compound	space group	system	theory	V/N [Å³ per atom]	experiment
orthorhombic Sn2CdO3	Cmm2, No. 35	-	PBE+D3(BJ)	16.8	-
monoclinic MgZn2O3	Cm, No. 8	uniaxially strained by +0.8% along [100]	PET-OMat-S (machine-learned potential)	12.4	-
cubic CaBi3	Pm-3m, No. 221	-	LDA	28.7	-
orthorhombic InGaAlP3	Imm2, No. 44	+2% isotropic strain within the (001) plane	PBE	23.0	-
orthorhombic Dy2FeRh2Sn5	Cmc21, No. 36	-	PBE	21.2	-
hexagonal ordered Cd0.5Hg0.5Te	P-6m2, No. 187	initial space group Amm2	PBE+D3(BJ)	34.3	-
MnP-type FeP	Pnma	-	CHGNet 0.3.0 (machine-learned potential)	11.4	volume 11.80 Å³/atom (diffraction)
tetragonal TiNiSi2	P4/mmm, No. 123	-1.5% isotropic strain within the (110) plane	PET-OMAD-S (machine-learned potential)	12.1	-
monoclinic ordered In1.5Al0.5O3	Cm, No. 8	-	PBE	12.7	-
tetragonal K2TiWO6	P4/mmm, No. 123	-	SevenNet-0 (machine-learned potential)	12.6	-
rhombohedral germanium telluride	-	+1.6% isotropic strain within the (11-20) plane	PET-OMat-S (machine-learned potential)	29.0	unstrained GeTe (Fm-3m): volume 26.81 Å³/atom (diffraction)
HfWSi4	Cmmm	-	r²SCAN	14.6	-
monoclinic ordered Hf0.25Zr0.25Ti0.5Ge0.5Si1.5	C2, No. 5	-	r²SCAN	15.6	-
trigonal In3P2As	P3m1, No. 156	-	SevenNet-l3i5 (machine-learned potential)	27.5	-
Ga2AlP3	P3m1	-	PBE	20.9	-
In3Al2As5	Cm	-1.5% biaxial strain in the (001) plane	PBEsol	25.5	-